DFT results

CaAu3Sn3 in No. 11 by vdW-DF2 -> near-Fermi-level density of states (DOS, window half-width ≈ 0.4 eV) 0.421 states/eV per atom
CaTiF6 in No. 225 by HSE -> atomic volume 17.6 Å3/atom; vs expt.: CaTiF6 (R-3m): volume = 16.99 Å³/atom (diffraction)